First-principles data

- Ca<sub>5</sub>Rb<sub>2</sub>Sr<sub>2</sub> (P-3m1): r2SCAN+rVV10 volume 52 A^3/atom
- CuGe<sub>2</sub>Hf<sub>3</sub>InPt<sub>2</sub> (P3m1): r2SCAN volume 19 A^3/atom
- Cd11Zn4AlPTe15 (Cm): HSEsol volume 31 A^3/atom
- CrMo<sub>7</sub>O<sub>48</sub>Ta<sub>16</sub> (P-1): r2SCAN+U volume 12 A^3/atom
- Ca2CdO3 (Fddd): r2SCAN+rVV10 volume 13 A^3/atom
- iron monoboride (R-3m): r2SCAN volume 9 A^3/atom; vs observed: FeB (Pnma): volume = 8.23 Å³/atom (300 K, diffraction)
- Bi<sub>7</sub>O<sub>9</sub>Rb<sub>3</sub>Te<sub>3</sub> (P6<sub>3</sub>): r2SCAN volume 30 A^3/atom
- Ba<sub>3</sub>La<sub>4</sub>O<sub>9</sub> (R3): HSE06 volume 20 A^3/atom